First-principles data

Crystal; Space group; Case; Functional; Remark; Result; experimental value
hexagonal CuBSi; P6₃/mmc; in the AuBSi lattice; DFT (PBE); -; calculated band gap 0.00 eV; -
Cd5Hg2SeTe6; Imm2; +3% biaxial strain in the (001) plane; Stillinger-Weber (force field); -; volume 33.8 Å³/atom; -
trigonal ordered Mg₀.₅Cd₀.₅CuO₂; P3m1; -; PET-OMat-S (machine-learned potential); -; lowest optical phonon at the zone centre (negative if imaginary) 27.41 cm⁻¹; -
CoZnCr4O8; F-43m; -; mBJ; -; net magnetic moment 1.07 μB/atom; -
wurtzite gallium arsenide; P6₃mc; under uniaxial strain of +1.2% in the [112̄0] direction; PET-OMAD-S (machine-learned potential); without LO-TO splitting; highest zone-center phonon frequency 253 cm-1; GaAs (P63mc): highest zone-centre phonon = 267 cm⁻¹ (nanostructure, Raman scattering at room temperature)
BaCaZr2O6; P4/mmm; at 8 GPa; DFT (PBE); -; "lattice constant a 4.111 Å; lattice constant c 8.215 Å; density 5.453 g/cm³; mean distance to the nearest neighbour 2.209 Å; shortest distance from O to its first shell of neighbours 2.009 Å; longest distance from O to its first shell of neighbours 2.099 Å"; -
orthorhombic AgW₂; Cmmm; -; DFT (r2SCAN); -; density of states within about 0.2 eV of the Fermi level 0.433 states/eV per atom; -
tetragonal ZrSi₅N₈; I4̄; -; DFT (PBE); -; volume 10.7 Å³/atom; -
ordered Mg₀.₅Cd₀.₅I₁.₂₅Cl₀.₇₅; -; 2D sheet, +1% in-plane biaxial strain; DFT (PBEsol); -; "mean distance to the nearest neighbour 2.741 Å; height between the outermost atoms 3.519 Å; shortest distance from Cd to its first shell of neighbours 2.768 Å; longest distance from Cd to its first shell of neighbours 2.925 Å"; -
SnPtS2Se2; -; sheet, -1.2% biaxial strain in its plane; HSEsol; -; calculated band gap 1.59 eV; -
rhombohedral NbHfCN; R3m; under uniaxial strain of -1% in the [0001] direction; RPBE; -; volume 11.8 Å³/atom; -
tetragonal ordered Cd₀.₂Hg₀.₈S; I4̄m2; -; DFT (PBE); -; "lattice constant a 4.238 Å; lattice constant c 29.86 Å; density 6.656 g/cm³; mean distance to the nearest neighbour 2.590 Å"; -
orthorhombic NbTiGe₂; Cmmm; 2.5 GPa; DFT (r2SCAN); -; "lattice constant a 3.631 Å; lattice constant b 4.699 Å; lattice constant c 7.556 Å; density 7.369 g/cm³; mean distance to the nearest neighbour 2.601 Å; shortest distance from Ti to its first shell of neighbours 2.582 Å"; -
rhombohedral HfTiCN; R3m; under uniaxial strain of +3% in the [0001] direction; DFT (r2SCAN); -; volume 11.2 Å³/atom; -
Cd2InVO6; C2/m; -; DFT (PBEsol); -; lowest optical phonon at the zone centre (negative if imaginary) -109.0 cm⁻¹; -
MoSeTe; -; 2D sheet, +1.2% in-plane biaxial strain; DFT (r2SCAN); -; "hole mass (harmonic mean over directions) 0.584 m_e; energy relative to the unstrained cell 3.388 meV/atom; mean in-plane stress, positive in tension 1.410 N/m"; -
monoclinic Zn₅MnO₆; Cm; -; MACE-MPA-0 (machine-learned potential); "not the ground state; without LO-TO splitting"; highest zone-center phonon frequency 505 cm-1; -
VOBr; -; sheet, +0.75% biaxial strain in its plane; DFT (r2SCAN); -; net magnetic moment 0.67 μB/atom; -
Sr2CP2Cl2; C2/m; -3% biaxial strain in the (001) plane; PET-OMat-S+D3(BJ) (machine-learned potential); -; "energy relative to the unstrained cell 5.035 meV/atom; mean in-plane stress, positive in tension -1.035 GPa"; -
tetragonal Ti₂BaEuO₆; P4/mmm; -; MACE-MPA-0 (machine-learned potential); -; elastic constant C44 90.96 GPa; -
Fe3Al; Fm-3m; at 5 GPa; PET-OMat-S (machine-learned potential); without LO-TO splitting; highest zone-center phonon frequency 375 cm-1; -
zinc silicate-II; -; (001)-plane biaxial strain: +1.5%, cell clamped out of plane; mBJ; -; calculated band gap 4.75 eV; unstrained Zn2SiO4 (willemite, R-3): band gap = 5.4 eV
orthorhombic Sn₃Ag₁₂Sb; Pmm2; +1.6% axial strain along [001] at fixed cross-section; DFT (r2SCAN); -; "mean distance to the nearest neighbour 2.963 Å; shortest distance from Sn to its first shell of neighbours 2.966 Å; longest distance from Sn to its first shell of neighbours 3.103 Å"; -
monoclinic HgSnSeTe; Pm; (100)-plane biaxial strain: +1.6%, cell clamped out of plane; rVV10; doubtful: the k-mesh, or the interpolation on it, may be too coarse; density of states within about 0.2 eV of the Fermi level 0.443 states/eV per atom; -